[r2SCAN+rVV10] trigonal HgGeS [P3m1], under biaxial strain of -2.4% in the (0001) plane: a = 3.356 angstrom, length of lattice vector c = 7.481 angstrom, mass per unit volume = 6.949 g/cm³, average nearest-neighbor distance = 2.704 angstrom, minimum first-shell distance around Ge = 2.378 angstrom, longest center-to-vertex distance in the Ge coordination polyhedron = 2.378 angstrom
[PBEsol] tetragonal Mo4Sr2Si3GeC2 [I4mm]: mean atomic volume = 16.3 Å³ per atom
[PBEsol] orthorhombic IrTiGeSi [Cmmm]: calculated Eg = 0.00 eV
[PBEsol] tetragonal PdCaSiN [P4/nmm]: mean atomic volume = 15.5 Å³ per atom
[r2SCAN] rhombohedral InGeTe2 [R-3m], -0.5% [1-100] uniaxial strain: a = 4.293 angstrom, length of lattice vector c = 21.20 angstrom, mass per unit volume = 6.495 g/cm³, average nearest-neighbor distance = 3.021 angstrom, minimum first-shell distance around Te = 2.997 angstrom, longest center-to-vertex distance in the Te coordination polyhedron = 3.099 angstrom
[PBEsol] trigonal TlKS [P3m1]: total (electronic + ionic) dielectric constant = 9.9
[HSE06] tetragonal PbCs2H4 [I4/mmm]: frequency of the lowest Γ-point optical mode (negative values denote imaginary frequencies) = -1149 1/cm
[LDA] tetragonal CdRb2F4 [I4/mmm], under biaxial strain of +1.6% in the (001) plane: E_strained − E_unstrained = 2.840 meV/atom, ⟨σ∥⟩ (tension positive) = 1.577 GPa
[HSE06] cubic sodium zinc antimonide [F-43m]: calculated lowest direct band-gap energy E_dir = 0.806 eV
[LDA] tetragonal Ba2P [I4/mmm] (remark: doubtful): mean density of states in a window of roughly ±0.4 eV centred on EF = 0.618 states/eV per atom
[PBEsol] triclinic Sn2Cu4S2TeSe3 [P1]: E_form = -0.24 eV per atom
[r2SCAN] tetragonal TiZrCa2N4 [P4mm]: E_form = -1.59 eV per atom
[DD-RSH-CAM] tetragonal AlInMgSe4 [I-4], under biaxial strain of +1% in the (110) plane: calculated lowest direct band-gap energy E_dir = 3.319 eV
[r2SCAN] tetragonal Al2LiSc3 [P4/mmm] (remark: without LO-TO splitting): ω_max(Γ) = 344 1/cm
[HSE06] tetragonal AlMoV4 [P4/mmm]: frequency of the lowest Γ-point optical mode (negative values denote imaginary frequencies) = 87.96 1/cm
[LDA] Cd3Sc3As3SeS2 [Cm]: E_form = -0.79 eV per atom
[MN15-L] SrAg2Te2 [I4/mmm]: conduction-band effective mass = 0.25 mₑ
[AM05] cubic MnHf3O [Pm-3m]: frequency of the lowest Γ-point optical mode (negative values denote imaginary frequencies) = 108.4 1/cm
[r2SCAN] tetragonal CuSrCl4 [I4/mcm] (remark: not the ground state; doubtful): reciprocal of the direction-averaged inverse hole effective mass = 1.035 mₑ
[HSE06] B2 AlPd (remark: without LO-TO splitting): ω_max(Γ) = 228 1/cm
[HSE06] orthorhombic GaIn2YN4 [Pmm2]: calculated Eg = 1.78 eV
[r2SCAN+rVV10] CdI2-type germanium(II) iodide, (0001)-plane biaxial strain: +1.5%, cell clamped out of plane (remark: without LO-TO splitting): ω_max(Γ) = 169 1/cm
[PBEsol+SOC] cubic CoFeTiSi [F-43m], using the CrFeCoSi cell parameters: net magnetic moment μ = 0.25 Bohr magnetons per atom; vs measured: unstrained CoFeTiSi (F-43m): saturation moment per atom 0.3108 μB (magnetometry)
[HSE06] rhombohedral HfHgCl6 [R-3], +4.5% [0001] uniaxial strain: calculated lowest direct band-gap energy E_dir = 3.308 eV
[LDA] tetragonal Al5PtCd [P4/mmm]: calculated Eg = 0.00 eV
[HSE06] rhombohedral AlIn3PAs3 [R3m], +3% [1-100] uniaxial strain: mean atomic volume = 26.7 Å³ per atom
[r2SCAN] monoclinic Au2ThK2Te4 [C2/m] (remark: doubtful): ⟨ε∞⟩ = 6.969, n_avg (long-wavelength limit, mean over directions) = 2.640
[r2SCAN+SOC] tetragonal In2ZnAg3 [P4/mmm]: mean density of states in a window of roughly ±0.2 eV centred on EF = 0.272 states/eV per atom
[r2SCAN] YAuAgMg [F-43m]: mean atomic volume = 20.7 Å³ per atom
[PBEsol] SrInClBr2 [P21/m] (remark: without LO-TO splitting): ω_max(Γ) = 185 1/cm
[PBEsol] Rb3GaF6 [P-1]: E_form = -2.80 eV per atom
[PBEsol] SrCaF2 [R-3m]: elastic tensor component C33 = 77.52 GPa, elastic tensor component C44 = 22.78 GPa, Hill-averaged Poisson ratio = 0.297, longitudinal wave velocity of the polycrystalline aggregate = 4.914 km s⁻¹, shear sound speed (polycrystalline) = 2.641 km s⁻¹, θD^el = 311.0 K